First-principles data

compound, symmetry, theory, V/N [Å3/atom], measured
ZrZnGa2, P4/mmm, r²SCAN, 16.5, -
rhombohedral As2Te2S, R-3m, r2SCAN+rVV10, 25.6, -
trigonal La3In5TaO14 (lanthanum indium tantalum oxide), P321, r²SCAN, 15.2, -
tetragonal YMnB (yttrium manganese boride), P4/nmm, r²SCAN, 16.8, -
orthorhombic Ni-Pd compound Ni5Pd2, Ibam, r²SCAN, 12.2, -
orthorhombic SrO3 (strontium oxide), Aea2, r²SCAN, 14.2, -
rhombohedral ordered BeSe0.5S0.5, R3m, r²SCAN, 15.8, -
tetragonal Cu2BeGeS4, I-4, r²SCAN, 17.1, -
orthorhombic Nd2Al3Si (neodymium aluminum silicide), Pmm2, r²SCAN, 22.9, -
monoclinic KTlSiSe3, C2/m, r²SCAN, 30.8, -
triclinic Mn-Al compound Mn2Al13, P-1, r²SCAN, 15.6, -
orthorhombic CdGa4Sb4Se, Pmn21, r2SCAN+rVV10, 28.4, -
monoclinic Mn5C2 (manganese carbide), C2/c, r²SCAN, 10.3, "volume = 9.66 Å³/atom (298 K, diffraction)"
CaCd3O4, Cmmm, r²SCAN, 13.2, -
tetragonal Ca-Pt-In compound CaPt2In7, I4/mmm, r2SCAN+rVV10, 22.8, -
cubic Ag-Hg compound AgHg4, Im-3m, r²SCAN, 27.4, -
Zr2InC MAX phase, -, r²SCAN, 18.4, -
chalcopyrite copper gallium ditelluride, I-42d, HSE06+D3, 26.2, -
Ca4CdO5, C2/m, r²SCAN, 13.6, -
Ti4H5, P-42m, r²SCAN, 9.0, -
orthorhombic Th2AlSi2 (thorium aluminum silicide), Immm, r²SCAN, 22.3, -
orthorhombic Ti-Os compound Ti3Os, Immm, r²SCAN, 15.8, -
itsiite (Ba2CaSi4B2O14), -, r²SCAN, 13.4, volume = 13.43 Å³/atom (diffraction)
orthorhombic CsVOF3, Pbam, r²SCAN, 17.2, "volume = 17.16 Å³/atom (150 K, diffraction)"
fluorite-type uranium dinitride, -, r²SCAN, 12.2, volume = 12.40 Å³/atom (diffraction)
orthorhombic TiCuGe (titanium copper germanide), Pnma, r²SCAN, 14.4, -
orthorhombic Li2InO2F, Pmmn, r²SCAN, 10.2, -
hexagonal Lu-Fe-Sn compound LuFe6Sn6, P6/mmm, r²SCAN, 17.3, -
beta-Ge3N4, P63/m, r²SCAN, 12.3, -
CaGe, Cmcm, r²SCAN, 24.6, -
rhombohedral CsK2Ag3As2 (cesium potassium silver arsenide), R-3m, r²SCAN, 29.0, -
trigonal BaCa2As2 (barium calcium arsenide), P-3m1, r2SCAN+rVV10, 32.5, -